Within AM05, NaBO$_{2}$ (R$\bar{3}$c) is found to have a calculated band gap of 4.20 eV. hexagonal YAlO3 (P63/mmc) was studied in DFT (r2SCAN), where its cohesive energy equals 6.76 eV per atom. Within BEEF-vdW, Li$_{3}$NiCoMnO$_{6}$ (C2) (remark: without LO-TO splitting) is found to have a top optical phonon of 561 cm-1. Experimentally, NaNbO3 (Pbcm) has a band gap of 3.4 eV (photoconductivity). Within PBE0, P-phase NaNbO$_{3}$ (Pbcm) (on the r2SCAN structure) is found to have a calculated band gap of 4.62 eV. In the lab, Ba3Bi2TeO9 (P-3c1) shows a volume of 16.41 Å³/atom (diffraction). Ba3Bi2TeO9 (P-3c1) was studied in revPBE+D3, where its volume equals 16.6 Å³/atom. Experimentally, BeAl2O4 (Pnma) has a = 9.396, b = 5.471, c = 4.424 Å (298 K, diffraction, on the paper's own axes). Within DFT (LDA), BeAl2O4 (Pnma) is found to have a lattice constant a of 9.329 Å, a lattice constant b of 5.433 Å and a lattice constant c of 4.391 Å. As measured, InTe (Fm-3m) has a = 6.154 Å. Within r2SCAN+D4, rock salt InTe is found to have a lattice constant a of 6.201 Å. Within an optimally tuned hybrid with spin-orbit coupling, SrHI3O9 (P21/c) (on the r2SCAN structure) is found to have a calculated band gap of 5.53 eV. When Sc5Pb3 (P63/mcm) is measured, the volume is 23.90 Å³/atom (diffraction). Within LAK, Sc$_{5}$Pb$_{3}$ (P6$_{3}$/mcm) is found to have a volume of 25.2 Å³/atom. rutile CoF$_{2}$ was studied in BEEF-vdW (remark: in its own antiferromagnetic order), where its net moment equals 0.00 μB/atom. Experimentally, Na2Ti2Sb2O (I4/mmm) has a volume of 20.40 Å³/atom (diffraction). Within optB88-vdW, Na$_{2}$Ti$_{2}$Sb$_{2}$O (I4/mmm) is found to have a volume of 20.3 Å³/atom. As measured, Sb2S3 (Pnma) has a = 11.292, b = 3.828, c = 11.205 Å (128 K, diffraction, on the paper's own axes). stibnite Sb$_{2}$S$_{3}$ (Pnma) was studied in AM05, where its lattice constant a equals 11.716 Å, its lattice constant b equals 3.826 Å and its lattice constant c equals 11.028 Å. Within PBE0, α-LiZnPO$_{4}$ is found to have an electronic permittivity of 2.46. When CuWO4 (P-1) is measured, the bulk modulus is 139 GPa (triclinic cuproscheelite, high-pressure powder x-ray diffraction). Within revPBE, Reuss's bound, as under hydrostatic pressure, triclinic CuWO4 (P-1) (remark: it relaxed far from the starting structure) is found to have a bulk modulus of 11 GPa. o-Fe$_{7}$C$_{3}$ (Pnma) was studied in r2SCAN0 (remark: it relaxed far from the starting structure; in its own antiferromagnetic order), where its net moment equals 0.00 μB/atom. Measurements on CsI (Pm-3m) find a zone-centre TO phonon of 63.71 cm⁻¹. CsCl-type CsI (Pm-3m) was studied in HSEsol, where its TO phonon at Γ equals 56.5 cm⁻¹. In the lab, Sc (P63/mmc) shows a longitudinal speed of sound of 5.57 km/s (polycrystal, transducer transit time), a transverse speed of sound of 3.07 km/s (polycrystal, transducer transit time) and a Debye temperature of 359 K (low temperature). hcp Sc (P6$_{3}$/mmc) was studied in rev-vdW-DF2, where its longitudinal speed of sound equals 5.70 km/s, its transverse speed of sound equals 3.28 km/s and its Debye temperature equals 376 K. As measured, TiO2 (P42/mnm) has a static permittivity of 100 (rutile, ceramic). Within HSE06+D3, rutile TiO2 (P42/mnm) is found to have a static permittivity of 182.0. Within revPBE+D3, hexagonal Pd$_{2}$Ge is found to have a net moment of 0.00 μB/atom. K3SmAs2S8 (No. 15) was studied in DFT (r2SCAN), where its energy of formation equals -1.09 eV/atom. Within r2SCAN0, Cs$_{3}$Nb$_{2}$AsSe$_{11}$ (Cc) is found to have an energy of formation of -0.96 eV/atom. As measured, Y3Ga5O12 (Ia-3d) has a Debye temperature of 585 K (garnet, from elastic constants). Within revTPSS, Y3Ga5O12 (Ia-3d) is found to have a longitudinal speed of sound of 6.93 km/s, a transverse speed of sound of 3.78 km/s and a Debye temperature of 553 K. In the lab, EuIn2As2 (P63/mmc) shows a saturation moment per atom of 1.38 μB (single crystal, in a saturating field, 2 K, magnetization isotherm). Within DFT (LDA), EuIn2As2 (P63/mmc) is found to have a net moment of 1.40 μB/atom. Measurements on Ba0.6Sr0.4TiO3 (alloy, Pm-3m) find a refractive index of 2.2 (film, at 790 nm). ordered Ba$_{0.6}$Sr$_{0.4}$TiO$_{3}$ (C2/m) was studied in r2SCAN+D3 (remark: of the electrons alone, at long wavelengths), where its refractive index equals 2.42 and its birefringence equals 0.00261. Experiment gives NaH3Se2O6 (P21/c) an optical gap of 4.95 eV (α, single crystal, 293 K, optical absorption edge). NaH$_{3}$Se$_{2}$O$_{6}$ (P2$_{1}$/c) was studied in PBE+D3, where its calculated band gap equals 4.18 eV. Experimentally, PbO (P4/nmm) has a volume of 19.88 Å³/atom (300 K, diffraction). Within B3LYP, PbO (P4/nmm) (remark: it relaxed far from the starting structure) is found to have a volume of 27.5 Å³/atom. FeSb2O4 (P42/mbc) was studied in vdW-DF2 (remark: in its own antiferromagnetic order), where its net moment equals 0.00 μB/atom. As measured, Pd3P2S8 (P-3m1) has a volume of 22.54 Å³/atom (diffraction). Pd$_{3}$P$_{2}$S$_{8}$ (P$\bar{3}$m1) was studied in vdW-DF2, where its volume equals 26.3 Å³/atom. In the lab, Nd3Ni13B2 (P6/mmm) shows a Debye temperature of 285.9 K (from data over 0.3-300 K). Within PBE+D3, Nd3Ni13B2 (P6/mmm) is found to have a longitudinal speed of sound of 5.50 km/s, a transverse speed of sound of 2.99 km/s and a Debye temperature of 423 K. When Rh2S3 (Pbcn) is measured, the formation enthalpy is -260 kJ/mol, or -0.54 eV/atom (298 K, thermochemical tables). bowieite (Rh$_{2}$S$_{3}$) was studied in DFT (PBE), where its energy of formation equals -0.49 eV/atom. When Ba2TiO4 (P21/c) is measured, the volume is 17.65 Å³/atom (diffraction). Within PBE0, Ba$_{2}$TiO$_{4}$ (P2$_{1}$/c) is found to have a volume of 17.8 Å³/atom. As measured, ZnTe (F-43m) has a = 6.103 Å (cubic). cubic ZnTe was studied in hybrid DFT (HSE06), where its lattice constant a equals 6.150 Å.